dithallium dicadmium sulfate (Tl2Cd2(SO4)3) [P2_13, #198] was studied in RPBE, where its a equals 10.826 Å. Experiment gives it a = 10.385 Å (langbeinite). Within MS2, lutetium monosilicide (LuSi) [Cmcm, #63] is found to have an a of 4.140 Å, a cell length b of 10.185 Å and a unit-cell edge length c of 3.720 Å. In experiments on it, a = 4.15, c = 3.75 Å (on the paper's own axes). V5Ge3 [I4/mcm, #140] was studied in vdW-DF3-opt2, where its a equals 9.515 Å and its unit-cell edge length c equals 4.805 Å. Measurements on V5Ge3 (I4/mcm) find a = 9.55, c = 4.83 Å (W5Si3 type). Within r2SCAN+rVV10, Th2Se5 [Pbcn, #60] is found to have an a of 7.995 Å, a cell length b of 10.676 Å and a unit-cell edge length c of 8.005 Å. Experimentally, it has a = 7.922, b = 10.716, c = 7.938 Å (diffraction, on the paper's own axes).